Simulation summary

Sn2BiTaO6 in Pmm2 by DFT (PBE) => calculated minimum vertical band gap 1.646 eV
α-Sn in Fd-3m by rev-vdW-DF2 => cell volume per atom 37 Å3/atom; vs experiment: volume = 34.19 Å³/atom (diffraction)